| crystal | symmetry | system | theory | remark | result | experiment |
|---|---|---|---|---|---|---|
| ordered WS1.5Se0.5 | #8 | under uniaxial strain of -0.5% in the [010] direction | PBE+D3(BJ) | - | lattice constant a 12.43 Å; lattice constant b 3.172 Å; lattice constant c 11.04 Å; density 8.373 g/cm³; mean distance to the nearest neighbour 2.425 Å; shortest distance from Se to its first shell of neighbours 2.529 Å | - |
| LiInF2 | #123 | - | SevenNet-0 (machine-learned potential) | without LO-TO splitting | highest zone-center phonon frequency 132 cm⁻¹ | - |
| WZ InP | - | - | DFT (PBEsol) | - | density 4.781 g/cm³; mean distance to the nearest neighbour 2.541 Å; lattice constant a 4.146 Å; lattice constant c 6.804 Å; mean distance from the P site to its 4 nearest neighbours 2.543 Å | InP (F-43m): density = 4.787 g/cm³ (300 K); InP (P63mc): a = 4.142, c = 6.801 Å (nanostructure, X-ray diffraction) |
| ordered Sn0.5Si0.5O2 | #4 | at 4.5 gigapascals | SevenNet-0 (machine-learned potential) | - | volume 13 Å³ per atom | - |
| NbMoCo4 | #216 | under uniaxial strain of +3% in the [111] direction | DFT-LDA | - | density of states within about 0.2 eV of the Fermi level 1.751 states/eV per atom | - |
| MgB2Br8 | #164 | at 8 gigapascals | HSE06@PBE | - | calculated smallest direct gap 2.796 eV | - |
| Hf3Al3C5 | P63/mmc | at 6 GPa | DFT (PBE) | - | change in volume -2.764 % | - |
| ordered Ge1.5Si1.5N4 | #44 | (001) biaxial strain, ε = +1.5% | PET-MAD-S 1.6 (machine-learned potential) | - | volume 9 Å³ per atom | - |
| Zn7S4Se3 | #160 | (0001) biaxial strain, ε = +1.5% | DFT (PBEsol) | - | strain normal to the (0001) plane -0.903 % | - |
| LaPd3B | #221 | at 16 gigapascals | DFT (PBEsol) | - | volume 15 Å³ per atom | LaPd3B (Pm-3m) at ambient pressure: volume = 15.13 Å³/atom (diffraction) |
| TiVGe2 | Pmmm | at 6 GPa | r2SCAN meta-GGA | - | density of states within about 0.2 eV of the Fermi level 0.633 states/eV per atom | - |
| Al3P2As | P3m1 | +0.5% uniaxial strain along [0001] | DFT (PBE) | - | volume 22 Å³ per atom | - |
| BaSrTa2O6 | #225 | - | SevenNet-0 (machine-learned potential) | - | volume 14 Å³ per atom | - |
| CuPt-ordered In0.5Ga0.5P | #160 | (0001) biaxial strain, ε = +3% | DFT (PBEsol) | - | hole mass (harmonic mean over directions) 0.360 m_e; energy relative to the unstrained cell 18.43 meV/atom; mean in-plane stress, positive in tension 4.188 GPa | - |
| α-Co | #194 | (0001) biaxial strain, ε = -0.8% | DFT (PBEsol) | - | lattice constant a 2.435 Å; lattice constant c 3.989 Å; density 9.556 g/cm³; mean distance to the nearest neighbour 2.435 Å; shortest distance from Co to its first shell of neighbours 2.435 Å; longest distance from Co to its first shell of neighbours 2.440 Å | unstrained Co (hcp, P63/mmc): a = 2.507 Å (bulk); unstrained Co (α, hcp, P63/mmc): density = 8.9 g/cm³ (293 K) |
| Mg6CoNi2 | P2 | +2% biaxial strain in the (001) plane, other dimensions held | EAM (force field) | doubtful: it relaxed to a cell whose proportions differ from the given one's by over 8% | energy relative to the unstrained cell 6.003 meV/atom; mean in-plane stress, positive in tension 2.365 GPa | - |
| TaNbV2O8 | #2 | ↑↓↑↓ spin stacking of (001) planes | DFT (PBE) | - | volume 11 Å³ per atom | - |
| LaB3O6 | #5 | - | r2SCAN meta-GGA | - | calculated band gap 5.4 eV | - |
| Mg7Zr | Fm-3m | - | EAM (force field) | - | volume 22 Å³ per atom | - |
| Au3Cu5Sb8 | #164 | (0001) biaxial strain, ε = -2% | r2SCAN meta-GGA | - | density of states within about 0.4 eV of the Fermi level 0.415 states/eV per atom; energy relative to the unstrained cell 7.400 meV/atom; mean in-plane stress, positive in tension -2.869 GPa | - |
| Sr2WO5 | C2/m | - | DFT (PBEsol) | - | mean distance from the Sr site to its first shell of neighbours 2.444 Å | - |
| K2CuMnF6 | Fm-3m | - | DFT (PBE) | - | net magnetic moment 0.4 μB per atom | - |
| HfZrCN | #6 | under uniaxial strain of +2% in the [010] direction | DFT (PBEsol) | - | density of states within about 0.4 eV of the Fermi level 0.241 states/eV per atom; energy relative to the unstrained cell 6.319 meV/atom; uniaxial stress, positive in tension 8.556 GPa | - |
| FePtNi6 | #123 | - | EAM (force field) | without LO-TO splitting | highest zone-center phonon frequency 308 cm⁻¹ | - |